U3NaO8 [P-62m]
functional: r2SCAN
bulk modulus K: 171 GPa

Gd2NBr3 [P-1]
functional: r2SCAN
bulk modulus K: 26 GPa

Fe4Cu3NdO12 [Im-3]
functional: r²SCAN+U
bulk modulus K: 208 GPa

TiCr2 [Fd-3m]
functional: r2SCAN
bulk modulus K: 212 GPa
measured: TiCr2 (C14, P63/mmc): bulk modulus = 159 GPa

Au6Tl4Se5 [P31m]
functional: r2SCAN
bulk modulus K: 16 GPa

Ti3GeC2 [P63/mmc]
functional: PBEsol
bulk modulus K: 190 GPa
measured: bulk modulus = 169 GPa (sound velocities)

NaSnO5As [C2/c]
functional: r²SCAN+rVV10
bulk modulus K: 93 GPa

ordered Sc3Te0.5Se1.5 [P21/m]
functional: r2SCAN
bulk modulus K: 73 GPa

AlHg2CuTe4 [I-4]
functional: r²SCAN+rVV10
bulk modulus K: 50 GPa

Sr3Ni2Ga3 [Cmcm]
functional: r2SCAN
bulk modulus K: 45 GPa

Zr32GeTe31 [Cm]
functional: r2SCAN
bulk modulus K: 91 GPa

Al3Pt2La [P6/mmm]
functional: r2SCAN
bulk modulus K: 130 GPa

In31RuTe16Se32 [Cm]
functional: r²SCAN+rVV10
bulk modulus K: 18 GPa

Zr7Pd16InGa8 [Fm-3m]
functional: PBEsol
bulk modulus K: 162 GPa

Ta2BaLi2O7 [I4/mmm]
functional: r²SCAN+rVV10
bulk modulus K: 121 GPa

As2Te2S [R-3m]
functional: r²SCAN+D4
bulk modulus K: 35 GPa

ZnBa3O4 [Pnma]
functional: r2SCAN
bulk modulus K: 69 GPa

Al15Ge16SbO48 [P312]
functional: r2SCAN
bulk modulus K: 139 GPa

mu-Co7Nb6
functional: PBEsol
bulk modulus K: 237 GPa

Ga6Ni4La [P-6m2]
functional: r2SCAN
bulk modulus K: 125 GPa

In8Sr19N7 [Fm-3m]
functional: r²SCAN+rVV10
bulk modulus K: 42 GPa

WTaKO6 [Ima2]
functional: r2SCAN
bulk modulus K: 91 GPa

WC-type RuB
functional: r²SCAN+rVV10
bulk modulus K: 331 GPa
measured: bulk modulus = 261 GPa (powder)

GaCuCa2 [Pmc21]
functional: r²SCAN+rVV10
bulk modulus K: 41 GPa